{"compound": "CuHg(SeO3)2", "space_group": "P21/c", "method": "r2SCAN0", "a [angstrom]": 7.539, "lattice parameter b [angstrom]": 10.385, "c lattice constant [angstrom]": 7.479, "β angle [degrees]": 95.10}
{"compound": "parascandolaite (potassium magnesium fluoride)", "method": "HSE06+D3", "calculated E_g^dir [eV]": 10.05}
{"compound": "Re2P", "space_group": "Pnma", "method": "revPBE", "a [angstrom]": 5.578, "lattice parameter b [angstrom]": 2.964, "c lattice constant [angstrom]": 10.136, "expt.": "a = 5.54, b = 2.939, c = 10.04 Å (diffraction, on the paper's own axes)"}
{"compound": "Cs3Nb2AsSe11", "space_group": "Cc", "method": "HSEsol", "calculated electronic band gap [eV]": 1.9}
{"compound": "cesium terbium cadmium selenide CsTbCdSe3", "space_group": "Cmcm", "system": "using the r2SCAN-rVV10 relaxed structure", "method": "LC-ωPBE", "remark": "4f levels left out", "calculated electronic band gap [eV]": 7.7, "expt.": "band gap = 2.6 eV (single crystal, (001) face)"}
{"compound": "TiMn2 intermetallic", "space_group": "P63/mmc", "method": "BLYP", "spin moment at the Ti site [μB]": 0.06, "spin moment at the Mn site [μB]": 0.56}
{"compound": "ytterbium silver germanide YbAgGe", "space_group": "P-62m", "method": "r²SCAN", "a [angstrom]": 7.108, "c lattice constant [angstrom]": 4.239, "expt.": "a = 7.05, c = 4.14 Å (ZrNiAl type, 298 K)"}
{"compound": "Rb4Ge(P2S6)2", "space_group": "C2/c", "system": "using the r2SCAN-rVV10 relaxed structure", "method": "G0W0 from HSE06", "calculated E_g^dir [eV]": 4.29}
{"compound": "pseudobrookite magnesium dititanate", "method": "HSEsol", "bulk modulus B [GPa]": 190, "expt.": "bulk modulus = 165 GPa (karrooite, pseudobrookite type, ordered cations, isothermal, K' fixed at 4, high-pressure X-ray diffraction)"}
{"compound": "perite (PbBiO2Cl)", "method": "r2SCAN+rVV10", "V/N [Å^3/atom]": 19, "expt.": "volume = 19.49 Å³/atom (diffraction)"}
{"compound": "hexavanadium tridecaoxide", "space_group": "C2/m", "method": "GGA-PBEsol", "polycrystalline shear modulus G [GPa]": 71.2, "tensile modulus (isotropic) [GPa]": 189, "ν (polycrystalline)": 0.328, "elastic stiffness c11 [GPa]": 285, "elastic stiffness c12 [GPa]": 176, "elastic stiffness c13 [GPa]": 98.1}
{"compound": "zinc gallate spinel", "method": "HSEsol", "enthalpy of formation [eV/atom]": -2.0}